DFT results

AlNi20B14 (space group Fm-3m) was studied in DFT (r2SCAN), where its average volume per atom equals 8.5 Å^3/atom.

fluorite-type CoSi2 was studied in the RPA on the bulk modulus (on r2SCAN's orbitals), where its random phase approximation (RPA) bulk modulus B equals 184 GPa. In experiments on CoSi2 (Fm-3m), the bulk modulus is 158 GPa (298 K, 660 A film on Si(100), from fitted C11 and C12, Brillouin scattering).

TlGd (space group P4/mmm) was studied in DFT (r2SCAN), where its density equals 10.95 g/cm^3, its energy relative to competing phases equals -66 meV/atom, its cohesive energy of the solid equals 3.53 eV/atom and its total DOS at the Fermi energy equals 0.62 per eV per atom.

Y2Ag5 (space group Ibam) was studied in DFT (r2SCAN), where its bulk modulus equals 82 GPa.

Within the study of a defect (r2SCAN+rVV10, against HSE06's band edges), a Se interstitial (Se_i) in SnIn2MgAs4 (space group I-42m) is found to have a ΔHf of the defect at EF = E_VBM + Eg/2 in its most favorable growth limit of 2.78 eV and a ΔEf of the interstitial (EF at mid-gap, μ of the pure element) of 1.23 eV.

ZnTi4N2 (space group P63/mmc) was studied in DFT (r2SCAN), where its average volume per atom equals 12.8 Å^3/atom.

the (110) AuAg2Ca surface (space group I4/mmm) was studied in DFT (r2SCAN), where its work function Φ equals 3.61 eV.

ordered Cd0.2Zn0.8S (space group P3m1) was studied in hybrid DFT (HSE06), where its calculated bandgap equals 2.57 eV. When Cd0.2Zn0.8S (alloy, F-43m) is measured, the band gap is 3.25 eV (film, 190 nm, optical absorption).

Within r2SCAN+rVV10, ordered Mg0.5Zn0.5S (space group Pmn21) is found to have a density of 3.06 g/cm^3, an energy relative to competing phases of 42 meV/atom and a cohesive energy of the solid of 3.71 eV/atom.

the (100) cubic NbC surface was studied in RPBE, where its RPBE molecular adsorption energy of O2 equals -1.65 eV.

Within DFT (r2SCAN), MnTcTi4 (space group Pmmn) is found to have a shear elastic modulus of 64 GPa and an E-modulus of 162 GPa.

Al16Ga8In7CoO48 (space group C2) was studied in DFT (r2SCAN), where its enthalpy of formation equals -2.50 eV/atom.

Within DFT (r2SCAN), TiSc2N3 (space group C2/m) is found to have a weighted surface energy of the Wulff shape of 1.39 J/m², a flatness of the Wulff construction of 1, a particle elongation (Gibbs–Wulff construction) of 1, a Wadell sphericity of the Wulff polyhedron of 0.81 and a formation energy of a 5 nm nanoparticle of -1.964 eV/atom.

Within DFT (r2SCAN), BiSnPt2Ba (space group P21/m) is found to have a net magnetic moment μ of 0.00 μ_B/atom.

NiCoB (space group Fmmm) was studied in DFT (r2SCAN), where its density equals 8.28 g/cm^3, its energy relative to competing phases equals 20 meV/atom, its cohesive energy of the solid equals 5.41 eV/atom and its total DOS at the Fermi energy equals 0.54 per eV per atom.

Within DFT (r2SCAN), Sc8ZrN6 (space group R-3) is found to have a particle elongation (Gibbs–Wulff construction) of 1 and a flatness of the Wulff construction of 1.117.

Within r2SCAN+rVV10, In24AgAs7Se48 (space group P1) is found to have an enthalpy of formation of -0.49 eV/atom.

YCsSe2 (space group R-3m) was studied in hybrid DFT (HSE06), where its calculated minimum direct band gap equals 3.43 eV and its calculated Eg^SOC equals 2.48 eV.

The (10-1) surface of LiGeSbTe3 (space group Cm) was studied in r2SCAN+rVV10, where its γ_surf equals 0.38 J/m².

cobalt pentlandite (Co9S8) was studied in DFT (r2SCAN), where its enthalpy of formation equals -0.43 eV/atom. When Co9S8 (Fm-3m) is measured, the formation enthalpy is -820 kJ/mol.

V10Ca3O25 (space group P1) was studied in r2SCAN+U, where its calculated bandgap equals 0.58 eV.

Within r2SCAN+rVV10, VNb9O25 (space group I-4) is found to have a density of 4.52 g/cm^3, an energy relative to competing phases of 5 meV/atom and a cohesive energy of the solid of 6.81 eV/atom.

Rb2PdP2 (space group Cmcm) was studied in r2SCAN+rVV10, where its density equals 4.00 g/cm^3, its energy relative to competing phases equals -93 meV/atom and its cohesive energy of the solid equals 3.26 eV/atom.

Within r2SCAN+rVV10, the (210) surface of A15 Nb3Al (space group Pm-3n) is found to have a work function Φ of 4.19 eV.